Calculated properties

CdTe by PET-MAD-S 1.6 (machine-learned potential) => bulk elastic modulus 37 GPa [experiment: bulk modulus = 42.5 GPa (zincblende, ultrasonic)]
Pb$_{2}$Ge$_{6}$S$_{3}$Se$_{5}$, nanosheet by DFT (PBE) => effective mass of electrons 0.33 m0
Si$_{5}$CGe$_{4}$ (space group No. 44), (100) surface, 3.7 Å film by DFT (PBE) => calculated E$_{g}$^dir 1.005 eV
Cd, film, in (111) orientation,, about 13 Å thick, with Ge for the outermost Cd by PW91 (remark: doubtful) => DOS within ~0.2 eV of E$_{F}$ 0.346 states/eV per atom
Mg$_{2}$SiGeO$_{6}$ (space group No. 146) by rigid-ion Morse (force field) => isotropic aggregate V$_{S}$ 4.476 km s⁻¹, Debye temperature Θ$_{D}$ from the average sound velocity 705.2 K
HfGeSi2O8 (space group C2) by DFT (PBEsol) => calculated largest E$_{g}$ near the Fermi energy 2.441 eV, calculated HOMO-LUMO gap 2.441 eV
WGe2 (space group I4/mmm), (110) surface, 7.0 Å film by DFT (PBEsol) => E$_{surf}$ 1.92 J/m²
L12 Pd3Au (space group Pm-3m) by DFT (PBE) => shear modulus (VRH average) 47.27 GPa, aggregate Young's modulus Y (VRH) 129.3 GPa, ΔE$_{mix}$ vs. Fm-3m Pd and Fm-3m Au -56.75 meV/atom, ν$_{VRH}$ 0.368, polycrystalline longitudinal sound velocity 4.101 km s⁻¹, isotropic aggregate V$_{S}$ 1.877 km s⁻¹
HgSn$_{3}$ (space group No. 194), (0001) surface, 5.5 Å film by DFT (PBE) (remark: doubtful) => DOS within ~0.2 eV of E$_{F}$ 0.523 states/eV per atom
Ge$_{2}$ScSbTe$_{5}$ (space group No. 8), (010) surface, 11.9 Å film by r2SCAN meta-GGA (remark: doubtful: it includes the strain energy of another functional's geometry) => E$_{surf}$ 0.12 J/m²
ordered Sn$_{0.2}$Ge$_{0.8}$ (space group No. 12), neutral Sn-on-Ge antisite (site 2 of 4), 30-atom cell by WC => DOS within ~0.4 eV of E$_{F}$ 0.052 states/eV per atom
BeTiCTe (space group No. 160), (11-20) surface, 8.4 Å film by DFT (PBEsol) (remark: doubtful: the cells may differ in a second way, such as a distortion that only some of them made, so their differences needn't come from the stated change) => DOS within ~0.2 eV of E$_{F}$ 0.583 states/eV per atom
ordered Cd$_{0.5}$Zn$_{0.5}$O (space group No. 156), neutral vacancy on the Cd sublattice, 36-atom cell by DFT (PBE) => mean radial displacement of the defect's first coordination shell (positive outward) 0.072 Å, largest displacement of a host atom 0.278 Å
InGa$_{2}$As$_{3}$ (space group No. 44), (100) surface, 6.1 Å film by r²SCAN+D3(BJ)-ATM => E$_{surf}$ 0.79 J/m²
KO$_{3}$Cl (space group No. 62), (100) surface, 20.7 Å film by HSE06@PBE => calculated E$_{g}$^dir 7.027 eV [experiment: bulk KO3Cl (P21/m): band gap = 8.0 eV (reflection and photoemission yield spectra)]
alpha-GeTe (space group No. 160), (11-20) surface, 4.2 Å film by HSE06@PBE => electron affinity χ 3.87 eV [experiment: GeTe (R3m): electron affinity = 4.2 eV (2e+20 carriers per cm³, from Al-Al2O3-GeTe junction, tunnelling)]